Simulation summary

## rhombohedral Cu$_{2}$TeI$_{6}$ (R$\bar{3}$, no. 148)
BEEF-vdW results
V/N: 41.0 Å³/atom

## monoclinic Rb$_{2}$H$_{2}$S (C2/c, no. 15)
PBEsol results
V/N: 22.6 Å³/atom

## orthorhombic MoAl (Cmmm, no. 65)
PBEsol results
V/N: 14.9 Å³/atom

## IrIn6 (P4/mmm), -1.5% biaxial strain in the (110) plane
PBEsol results
V/N: 23.3 Å³/atom

## trigonal LaY$_{2}$NO$_{2}$ (P$\bar{3}$m1, no. 164)
r2SCAN results
V/N: 15.2 Å³/atom

## LuCuNO (P4/mmm)
PET-OMat-S (machine-learned potential) results
V/N: 11.8 Å³/atom

## tetragonal CdZnSi$_{2}$As$_{4}$ (I$\bar{4}$, no. 82)
r2SCAN results
V/N: 22.7 Å³/atom

## tetragonal Ti$_{2}$Co$_{3}$NiAl$_{6}$ (I4mm, no. 107), at 6 GPa
OFR2 results
V/N: 12.4 Å³/atom

## Cs2CoS2F (P-3m1), +0.75% uniaxial strain along [0001]
HSE06 results
V/N: 22.2 Å³/atom

## trigonal NbTaS$_{3}$Se (P3m1, no. 156)
r2SCAN+rVV10 results
V/N: 20.1 Å³/atom

## SrTiPd2Al (I-4m2)
LDA results
V/N: 19.4 Å³/atom

## trigonal Cd$_{3}$PbS$_{3}$Te (P3m1, no. 156)
PET-OMAD-S (machine-learned potential) results
V/N: 29.3 Å³/atom

## tetragonal BiTeO (I4/mmm, no. 139)
r2SCAN results
V/N: 23.8 Å³/atom

## tetragonal YCuOSe (P4/nmm, no. 129)
PBEsol results
V/N: 15.9 Å³/atom

## rhombohedral TiZn$_{3}$Ga$_{3}$ (R$\bar{3}$m, no. 166)
r2SCAN+SOC results
V/N: 16.5 Å³/atom

## monoclinic Mg$_{2}$Bi$_{2}$O$_{7}$ (C2/m, no. 12)
PBEsol results
V/N: 14.8 Å³/atom

## tetragonal Hf$_{2}$Au$_{3}$Rh (P4mm, no. 99)
OFR2 results
V/N: 17.4 Å³/atom

## FeN4 (P-1), -3% biaxial strain in the (001) plane
PBEsol results
V/N: 7.0 Å³/atom

## orthorhombic ordered Si$_{0.5}$Ge$_{0.5}$ (Fmmm, no. 69), at 2 GPa
GFN1-xTB (tight binding) results
V/N: 23.6 Å³/atom

## tetragonal VTi$_{3}$C$_{4}$ (I4/mmm, no. 139)
PBEsol results
V/N: 9.6 Å³/atom

## BiAsTa2O8 (P-1)
r2SCAN results
V/N: 13.5 Å³/atom

## rhombohedral GaAl$_{2}$BP$_{4}$ (R3m, no. 160), +1.2% biaxial strain in the (0001) plane
r2SCAN results
V/N: 18.6 Å³/atom

## rhombohedral PdPbF$_{6}$ (R$\bar{3}$, no. 148)
optB88-vdW results
V/N: 15.4 Å³/atom

## trigonal LaTiPt$_{2}$Ge$_{2}$ (P$\bar{3}$m1, no. 164)
MS-B86bl results
V/N: 19.0 Å³/atom

## rhombohedral Ta$_{2}$Ti$_{3}$Mn (R$\bar{3}$m, no. 166)
r2SCAN results
V/N: 16.0 Å³/atom

## tetragonal NaMg$_{2}$AlS$_{4}$ (I$\bar{4}$2m, no. 121), -1.2% biaxial strain in the (100) plane
r2SCAN results
V/N: 22.4 Å³/atom

## orthorhombic AgSn$_{2}$ (Pnnm, no. 58)
PBEsol results
V/N: 24.8 Å³/atom

## tetragonal sodium gallate (I$\bar{4}$2d, no. 122), -3% biaxial strain in the (100) plane
PBEsol results
V/N: 12.4 Å³/atom
measured: unstrained NaGaO2 (Pna21): volume = 13.12 Å³/atom (diffraction)

## monoclinic HfMoSn$_{2}$S$_{8}$ (C2/m, no. 12), at 2 GPa
r2SCAN results
V/N: 22.1 Å³/atom

## orthorhombic Sc$_{5}$AlN$_{6}$ (Cmmm, no. 65)
PET-OMat-S (machine-learned potential) results
V/N: 11.1 Å³/atom

## tetragonal CaCuPtSi$_{2}$ (I$\bar{4}$m2, no. 119)
PBEsol results
V/N: 16.5 Å³/atom

## tetragonal TaNb$_{2}$Mo$_{3}$ (P4/mmm, no. 123)
r2SCAN+SOC results
V/N: 16.7 Å³/atom